r²SCAN gives SrMo₂O₇ (strontium molybdenum oxide) in No. 2 an E_form of -2.47 eV/atom.
HSE06 gives GeO₂ in No. 141 a cell volume per atom of 10.3 Å³ per atom. Experimentally, GeO2 (P42/mnm) has a volume of 9.26 Å³/atom (diffraction).
r²SCAN predicts that the (102) surface plane of IrCuGa₂ intermetallic in No. 123 has a vacuum work function of 4.69 eV.
r²SCAN+rVV10 gives the (103) surface plane of Cs₂Cd₃S₄ (cesium cadmium sulfide) in No. 72 a surface formation energy of 0.50 J/m^2.
r²SCAN gives Mn₅Si₃C in No. 193 an E_form of -0.25 eV/atom.
r²SCAN predicts that InTa₆Si₆N₁₅ in No. 189 has a mass per unit volume of 7.72 g cm⁻³, an E_hull (compound itself excluded from the hull) of 93 meV/atom, an atomisation energy per atom of 6.52 eV/atom and an electronic DOS g(EF) of 0.19 per eV per atom.
r²SCAN predicts that BaIr₂P₂ (barium iridium phosphide) in No. 15 has a calculated E_gap of 0.00 eV.
PBEsol, with faces that a learned potential relaxed and DFT didn't predicts that KCuTe in P213 has an energy of formation of a 5 nm nanocrystal based on surface slabs optimised with an ML potential instead of DFT of -0.413 eV/atom.
r²SCAN predicts that Au₇Hg intermetallic in No. 187 has a mass per unit volume of 18.27 g cm⁻³, an E_hull (compound itself excluded from the hull) of 25 meV/atom, an atomisation energy per atom of 3.03 eV/atom and an electronic DOS g(EF) of 0.30 per eV per atom.
HSE06 predicts that Cr₃Al₂C (chromium aluminum carbide) in No. 213 has a net magnetization of 0.44 μ_B/atom.
r²SCAN predicts that KThPt4 in F-43m has a net magnetization of 0.00 μ_B/atom.
HSE06 gives BaGe2 in Pnma a calculated E_gap of 0.99 eV. In the lab, it shows a band gap of 1.0 eV (orthorhombic).
r²SCAN gives Lu₂Tc₃In intermetallic in No. 194 a bulk modulus of 151 GPa.
HSE06 gives Gd3MgHO5 in Cmc21 a calculated E_gap of 5.00 eV.
r²SCAN gives Ta6In3C4 in R3m an E_form of -0.53 eV/atom.
r²SCAN predicts that the (110) surface of LiTa4B5 in Cmcm has a surface formation energy of 2.45 J/m^2.